{"compound": "chalcopyrite CdSiAs₂", "space_group": "I4̄2d, No. 122", "method": "r²SCAN", "no": 3.385, "refractive index for polarisation parallel to the c-axis": 3.370}
{"compound": "CaAg₂SiSe₄", "space_group": "I222, No. 23", "method": "r2SCAN and r2SCAN+rVV10", "n (E ∥ a)": 2.790, "refractive index for light polarized along the b axis": 2.470, "refractive index for polarisation parallel to the c-axis": 2.715}
{"compound": "Ag₂BiAlS₄", "space_group": "Pmn2₁, No. 31", "method": "r²SCAN", "n (E ∥ a)": 2.815, "refractive index for light polarized along the b axis": 2.440, "refractive index for polarisation parallel to the c-axis": 2.619}
{"compound": "3R-MoTe₂", "method": "r²SCAN", "no": 4.341, "refractive index for polarisation parallel to the c-axis": 2.933, "expt.": "MoTe2 (2H, P63/mmc): refractive index = 4.84 (at 1550 nm, in the basal plane, spectroscopic ellipsometry), refractive index = 3.3 (at 1550 nm, along c, spectroscopic ellipsometry)"}
{"compound": "BiAlSe₃", "space_group": "Ama2, No. 40", "method": "r²SCAN", "n (E ∥ a)": 2.944, "refractive index for light polarized along the b axis": 2.447, "refractive index for polarisation parallel to the c-axis": 2.831}
{"compound": "BaHgS2", "space_group": "Pmc21", "method": "r²SCAN", "n (E ∥ a)": 2.453, "refractive index for light polarized along the b axis": 2.475, "refractive index for polarisation parallel to the c-axis": 2.493}
{"compound": "PtGaTaO₆", "space_group": "P4₂nm, No. 102", "method": "r²SCAN", "no": 2.399, "refractive index for polarisation parallel to the c-axis": 2.581}
{"compound": "Ca₂ZnWN₄", "space_group": "Pmn2₁, No. 31", "method": "r²SCAN", "n (E ∥ a)": 2.379, "refractive index for light polarized along the b axis": 2.191, "refractive index for polarisation parallel to the c-axis": 2.290}